Computed values

1. V2O5 (space group Fdd2): r²SCAN+U atomic volume 18 Å³/atom [observed: V2O5 (Pmmn): volume = 12.91 Å³/atom (diffraction)]
2. CdFe2O4 spinel ferrite: PBE net magnetization 0.0 μB per atom
3. BaSrMn2P4 (space group Amm2): r2SCAN enthalpy of formation -1.0 eV per atom
4. Ba2SmFe3O8 (space group P4/mmm): r²SCAN+U calculated density 6.47 g cm⁻³, decomposition energy (negative if stable) -12 meV atom⁻¹
5. CsSc2AsS2 (space group P-3m1): r2SCAN atomic volume 24 Å³/atom
6. Zr8Co9Sb8 (space group F-43m): r2SCAN net magnetization 0.1 μB per atom
7. Cs2GeI2Br2 (space group I4/mmm): r²SCAN+rVV10 calculated density 4.36 g cm⁻³, decomposition energy (negative if stable) -6 meV atom⁻¹, E_coh 2.97 eV per atom
8. CdSbO2Cl (space group P2_1/m): r2SCAN enthalpy of formation -1.4 eV per atom
9. PbI2 (space group P-62c): PBE calculated density 6.05 g cm⁻³, decomposition energy (negative if stable) 102 meV atom⁻¹, E_coh 2.43 eV per atom [observed: PbI2 (P-3m1): cohesive energy = 140.5 kcal/mol (298 K); PbI2 (hexagonal, layered, P-3m1): density = 6.2 g/cm³]
10. LiNbN2 (space group C2/c): r²SCAN+rVV10 atomic volume 10 Å³/atom
11. CsPbCl3 (space group R-3): HSE06 calculated lowest direct bandgap 4.94 eV
12. SnH4 (space group I4/mmm): rev-vdW-DF2 calculated density 3.51 g cm⁻³, decomposition energy (negative if stable) 417 meV atom⁻¹